{"formula": "C13H9BrN2O2S", "sg": "P2_1/c, monoclinic", "xc": "HSE06+D3", "volume [Å³/atom]": 11.2, "experiment": "volume 11.37 Å³/atom (294 K, diffraction)"}
{"formula": "Al5As4P", "sg": "I-4", "xc": "DFT-HSE06", "volume [Å³/atom]": 22.3}
{"formula": "ordered WVS2.5Te1.5", "sg": "Pm, monoclinic", "xc": "r2SCAN+D3(BJ)", "volume [Å³/atom]": 20.7}
{"formula": "IrCdF6", "sg": "R-3, rhombohedral", "xc": "DFT-PBEsol", "volume [Å³/atom]": 14.1}